DFT results

lead monoselenide (#63)
functional: optB86b-vdW
volume per atom: 28.6 A^3/atom
measured: PbSe (Fm-3m): volume = 28.45 Å³/atom (120 K, diffraction)

Mn-Fe-Ga-Al compound Mn2FeGaAl2 (#47)
functional: r²SCAN
net magnetization: 0.00 μ_B/atom

YIrO4 (yttrium iridium oxide) (#14)
functional: HSE06
theoretical band gap: 1.19 eV

As3S4Cl (#31)
functional: HSE06
theoretical min. direct gap: 3.25 eV
theoretical band gap including spin-orbit coupling: 3.23 eV

Sr4NiOsO8 (Cmmm), (010) surface, slab: large
functional: RPBE
E_ad of H using RPBE: -1.58 eV

Zr4Zn2O (zirconium zinc oxide) (#12)
functional: r²SCAN
volumetric mass density: 6.92 g/cm3
signed distance to the hull of all other phases (positive above): 26 meV atom⁻¹
crystal binding energy relative to isolated atoms: 5.09 eV/atom
density of states at the Fermi level: 0.87 per eV per atom

AgPS (#62), substitutional palladium on the silver site
functional: the study of a defect (r2SCAN, against HSE06's band edges)
E_f(defect) at E_F = (E_V + E_C)/2 for the most favorable chemical potentials: 1.52 eV

ordered AlAs0.4375P0.5625 (#10)
functional: r²SCAN
volumetric mass density: 2.96 g/cm3
crystal binding energy relative to isolated atoms: 4.02 eV/atom